According to WC, a Pt(V) center (12-fold site) in V5Se4 [#87] (1 in 15) has a mean density of states in a window of roughly ±0.4 eV centred on E_F of 0.771 states/eV per atom. At the HSE06 hybrid DFT level, Al3NiPd2Zr3 [#189] (remark: doubtful: it includes the strain energy of another functional's geometry) shows a formation energy from the elements of -0.84 eV/atom. According to r2SCAN+D3(BJ)+SOC, La4Ca3 [#139] has a mean density of states in a window of roughly ±0.2 eV centred on E_F of 1.227 states/eV per atom. At the GGA-PBEsol level, a (010)-oriented surface of güggenite (Cu2MgO3) (18.7 Å film) shows a mean density of states in a window of roughly ±0.2 eV centred on E_F of 0.473 states/eV per atom. According to GGA-PBEsol, the (11-20) surface of Zr2Pd3NiAl2 [P3m1] (8.4 Å film) has a surface energy γ of 1.94 J/m2. At the HISS level, a V(Zn) (q = 0) center (site 1 of 3) in GaZn5Ca6 [#65] (36-atom cell) shows a mean density of states in a window of roughly ±0.4 eV centred on E_F of 0.491 states/eV per atom. According to PET-OMat-S (machine-learned potential), a Ga3Ni2Mn(110) slab [#123] (3.9 Å film) has a surface energy γ of 1.19 J/m2. At the r2SCAN meta-GGA level, a Ce(Mo) center in IrMo3 [#223] (1 in 24) shows a ΔE_sub of 1.09 eV. At the MACE-MPA-0 (machine-learned potential) level, Al5Ni4Ru [#83] shows an elastic tensor component C44 of 113.4 GPa, a Poisson's ratio from the Hill-averaged bulk and shear moduli of 0.300, a longitudinal acoustic velocity (polycrystalline average) of 6.651 km s⁻¹, a transverse acoustic velocity v_T in polycrystalline form of 3.555 km s⁻¹ and a θ_D^el of 510.8 K. According to r2SCAN+rVV10, a V(Ru) (q = 0) center (site 2 of 3) in CoRu3Y2Si4 [#115] (30-atom cell) has a mean density of states in a window of roughly ±0.4 eV centred on E_F of 0.450 states/eV per atom. At the MACE-MPA-0 (machine-learned potential) level, a Sc(In) center in In2La6CO [#225] (1 in 8) shows a ΔE_sub of 2.34 eV. According to HSE12s, a ZrYGe(001) slab [#139] (7.9 Å film) has a work function of 2.75 eV. According to MS-PBEl, a Mo6Ta(100) slab [#139] (7.9 Å film) has a work function of 3.79 eV. At the GGA-PBEsol level, an AlIn2(010) slab [#70] (9.7 Å film) (remark: doubtful) shows a mean density of states in a window of roughly ±0.2 eV centred on E_F of 0.402 states/eV per atom. At the r2SCAN meta-GGA level, a Na(Ta) center in A15 SnTa3 (1 in 24) shows a lattice parameter a of 5.303 Å, a mean distance between the dopant and its 14 nearest neighbours of 3.138 Å and a volumetric strain based on volume per atom of 0.604 %. According to r2SCAN meta-GGA, a neutral C interstitial in Hf3Zr3TiN8 [R-3m] (60-atom cell, from the pure elements) (remark: doubtful) has a defect formation enthalpy ΔH_f of 3.61 eV. According to rev-vdW-DF2+SOC, Al3Np [#221] has a largest local magnetic moment (spin contribution) of 3.353 Bohr magnetons and a largest absolute orbital contribution to an atom's magnetic moment of 2.438 Bohr magnetons. In the lab, it shows an ordered moment of 1.3 μB (polycrystal, for Np, neutron diffraction and 237Np Mössbauer spectroscopy). According to r2SCAN+rVV10, Mn substituting for Ti (next to 2 Ir and 6 Ru) in Ti6Ru5Ir [Immm] (1 in 12) has a mean density of states in a window of roughly ±0.4 eV centred on E_F of 0.265 states/eV per atom, a spin polarization P close to the Fermi level of 10.07 %, a cell spin magnetic moment of 4.739 Bohr magnetons and a largest local magnetic moment (spin contribution) of 4.046 Bohr magnetons. According to HSE06 hybrid DFT, the (100) surface of Pb4CdTe5 [C2/m] (7.7 Å film) has a valence band maximum below the vacuum level of 4.90 eV. According to r2SCAN meta-GGA, a neutral Hf-on-As antisite in Hf6CuAs2 [P31m] (27-atom cell) has a mean density of states in a window of roughly ±0.4 eV centred on E_F of 0.698 states/eV per atom. According to r2SCAN+rVV10, a Te(P) center (site 1 of 5) in beryllium diphosphide [#15] (1 in 16) has a theoretical max. energy gap near E_F of 0.846 eV and a theoretical E_LUMO − E_HOMO of 0.000 eV. According to DFT-LDA, a Pb(Al) center in barium aluminum oxide [#182] (25% Pb) (remark: doubtful: the moment doesn't fit the electron count, so bands are partly filled on this k-mesh) has a cell spin magnetic moment of 0.599 Bohr magnetons and a largest local magnetic moment (spin contribution) of 0.124 Bohr magnetons. According to r2SCAN meta-GGA, Be substituting for Pd in PdSe2 [Pa-3] (1 in 8) has a ΔE_sub of 0.37 eV. According to WC, a H(i) (q = 0) center in In2Mg7 [#162] (27-atom cell) has a mean density of states in a window of roughly ±0.4 eV centred on E_F of 0.387 states/eV per atom. According to GGA-PBEsol, a Zn2NiRh(110) slab [#225] (6.2 Å film) has a work function of 4.84 eV. According to HSE06 hybrid DFT, a Pb(Sr) center (12-fold site) in n = 2 Ruddlesden–Popper Ti2Sr3O7 (1 in 12) (remark: doubtful: it includes the strain energy of another functional's geometry) has a ΔE_sub of 4.70 eV. According to MACE-MPA-0 (machine-learned potential), a Ga(Sn) center in D019 SnNi3 (1 in 6) has a ΔE_sub of -0.30 eV. According to PET-OMAD-S+D3(BJ) (machine-learned potential), a sheet of PbZnTe2 [P3m1] (1 layer) has an energy of cleavage of 0.52 J/m2. According to OFR2, a neutral Ca interstitial in Ca6VO8 [I4/mmm] (30-atom cell) (remark: doubtful: the average over energy may be far from the value at the Fermi level itself, and can even change the other way) has a mean density of states in a window of roughly ±0.4 eV centred on E_F of 0.162 states/eV per atom. According to GGA-PBEsol, Ga3NAsSb [Cm] has a mean density of states in a window of roughly ±0.4 eV centred on E_F of 0.133 states/eV per atom. According to r2SCAN+D3(BJ), a Ge(S) center (site 2 of 3) in zirconium trisulphide [#11] (1 in 24) has a lattice parameter a of 5.030 Å, a lattice parameter b of 3.618 Å, a lattice constant c of 9.209 Å, an average distance from the dopant site to its nearest neighbor of 2.326 Å and a volumetric strain based on volume per atom of -0.984 %. According to GGA-PBEsol, a Cu2RhBa(11-20) slab [#160] (6.4 Å film) has a surface energy γ of 1.10 J/m2.